Calculated properties

compound  symmetry  lab value  method  calculated band-gap energy [eV]
Ni2TeSe  Amm2  -  DFT (r2SCAN)  0.00
PdV4Se8  F-43m, cubic  -  hybrid DFT (HSE06)  0.00
Sr3Fe2ZrO9  P-3m1, trigonal  -  hybrid DFT (HSE06)  0.00
La2Mg6Zn3  P-62m, hexagonal  -  DFT (r2SCAN)  0.00
Nb2O2(Se2O5)(SeO3)2  Pc, monoclinic  -  hybrid DFT (HSE06)  3.71
La4Co3FeO12  P-1, triclinic  -  r²SCAN+U  1.32
FrLiAm2O4  Cmcm  -  hybrid DFT (HSE06)  1.65
Cd3SeS2  Fdd2, orthorhombic  -  hybrid DFT (HSE06)  1.89
C13H11BrF3NO4  P-1  -  hybrid DFT (HSE06)  4.31
RaAg6F12  R-3m, rhombohedral  -  hybrid DFT (HSE06)  0.73
Eu2Te4O11  C2/c  -  DFT (r2SCAN)  0.36
Ba6AmCl2F12  P-6  -  hybrid DFT (HSE06)  2.58
Cs4NpPu3Se8  R-3m, rhombohedral  -  r²SCAN+rVV10  0.66
Cs2Te2O5  Pbca, orthorhombic  -  hybrid DFT (HSE06)  3.83
La6Sb3AsP2  C2/m, monoclinic  -  hybrid DFT (HSE06)  0.00
Gd6MnSi2S14  P3, trigonal  -  hybrid DFT (HSE06)  2.50
Sc2NiPt  Fm-3m  -  DFT (r2SCAN)  0.00
CaW(PO4)2  C2/m, monoclinic  -  hybrid DFT (HSE06)  1.87
C11H9BrN4S  Pc, monoclinic  -  hybrid DFT (HSE06)  3.34
Ca2FeVO6  P21/c, monoclinic  -  r²SCAN+U  1.67
pyrite-type MgSe2  Pa-3, cubic  -  GW (G0W0@r²SCAN)  3.25
UAsS  P4/nmm, tetragonal  band gap 0 eV (a metal, no gap)  hybrid DFT (HSE06)  0.00
K4BaV2S8  Ibam  -  hybrid DFT (HSE06)  2.50
CsSrPuCl6  P-31c  -  r²SCAN+rVV10  1.13